Computed values

When Na2NiSnO4 (P2/m, #10) (parallel magnetic moments) is calculated with PBEsol, the maximum site-projected spin moment is 1.528 Bohr magnetons. When rutile WO2 (P42/mnm) (at 1.5 GPa) is calculated with optB88-vdW, the mean atomic volume is 11.2 Å³ per atom. In the lab, WO2 (P21/c) at ambient pressure shows a volume of 11.09 Å³/atom (diffraction). When KSiO2H (Cmcm, #63) is calculated with r2SCAN (remark: doubtful), the directionally averaged hole effective mass (harmonic mean) is 4.571 m_e. When CrAu3 (Pm-3m, #221) ((001)-plane biaxial strain: -1%) is calculated with PET-OMat-S (machine-learned potential), the energy difference ΔE with respect to the unstrained lattice is 0.803 meV/atom and the average in-plane normal stress (+ tensile, − compressive) is -0.735 GPa. When CrCu2 (I4/mmm) is calculated with PBEsol (remark: not the ground state; doubtful), the frequency of the lowest Γ-point optical mode (negative values denote imaginary frequencies) is 143.4 1/cm. We ran r2SCAN on ZrGeO4 (R-3m) (on the lattice of ZrTiO4) and found that its mean nearest-neighbour distance is 2.083 Å and its mean bond length between the Ge site and its 8 nearest neighbours is 2.099 Å. We ran MACE-MPA-0 (machine-learned potential) on V5RhIn2 (P-4m2, #115) and found that its incompressibility is 129 GPa. When Cu3Au-type CrPt3 is calculated with r2SCAN+SOC, the magnetic moment per atom is 0.75 μ_B/atom. Measurements on it find a net moment of 0.63 μB/atom (from the magnetisation, on an annealed alloy). When GeBrF3 (Cmc21) (at 3 GPa) is calculated with HSE06+D3, the electron effective mass m* is 0.52 m_e. We ran LDA on C20H8I2Mn2O8S2 (P-1, #2) and found that its formation energy from the elements is -0.33 eV per atom. When Cu2CdGeS2Te2 (Ama2, #40) ((100)-plane biaxial strain: +2.4%) is calculated with MACE-MPA-0 (machine-learned potential), the mean atomic volume is 25.3 Å³ per atom. When MgY5Mn3Ni3 (Imm2, #44) is calculated with r2SCAN, the density of states within about 0.4 eV of the Fermi energy is 0.783 states/eV per atom, the near-E_F spin polarization is -24.24 % and the maximum site-projected spin moment is 3.917 Bohr magnetons. When CS14 (R-3m) (at 1 GPa) is calculated with LDA, the frequency of the lowest Γ-point optical mode (negative values denote imaginary frequencies) is 47.99 1/cm. We ran LDA on CoAg4Cu3 (P3m1, #156) ((10-10)-plane biaxial strain: -0.75%) and found that its density of states within about 0.2 eV of the Fermi energy is 0.554 states/eV per atom, its near-E_F spin polarization is -46.83 % and its maximum site-projected spin moment is 1.723 Bohr magnetons. When In4S4SeTe (C2/m, #12) is calculated with HSE06, the computed VBM–CBM gap is 0.00 eV. We ran SevenNet-l3i5 (machine-learned potential) on YLu2Cu3 (P4/mmm, #123) and found that its c44 is 23.97 GPa, its ν (Hill average) is 0.347, its longitudinal sound speed in the polycrystalline material is 3.526 km s⁻¹, its S-wave velocity of the polycrystalline material is 1.706 km s⁻¹ and its Θ_D (elastic) is 210.6 K. We ran PBE+U on Eu2LuTaO6 (Fm-3m, #225) and found that its formation energy from the elements is -3.58 eV per atom. When Cu6CoNi (P-6m2, #187) is calculated with SCAN, the density of states within about 0.2 eV of the Fermi energy is 0.454 states/eV per atom and the maximum site-projected spin moment is 1.961 Bohr magnetons. We ran rVV10 on Fe7Ni2 (P-3m1, #164) (+3.6% (0001) biaxial strain, out-of-plane dimension fixed) and found that its energy difference ΔE with respect to the unstrained lattice is 38.07 meV/atom and its average in-plane normal stress (+ tensile, − compressive) is 13.18 GPa. When La3Ni2N3P2 (I4/mmm, #139) is calculated with HISS, the density of states within about 0.2 eV of the Fermi energy is 0.220 states/eV per atom. When InSbF6 (C2/m, #12) (+3% strain applied along the [100] axis) is calculated with B3LYP, the computed VBM–CBM gap is 4.51 eV. When CaAgSb (P-6m2, #187) is calculated with vdW-DF3-opt2, the density of states within about 0.2 eV of the Fermi energy is 0.217 states/eV per atom. We ran r2SCAN on NiZr4N5 (I4/m, #87) and found that its theoretical density is 7.030 g/cm³, its mean nearest-neighbour distance is 2.241 Å, its cell length a is 7.168 Å, its lattice parameter c is 4.538 Å and its mean bond length between the Ni site and its 6 nearest neighbours is 2.269 Å. We ran BEEF-vdW on Fe2Al3Sn (Fd-3m, #227) and found that its computed VBM–CBM gap is 0.00 eV.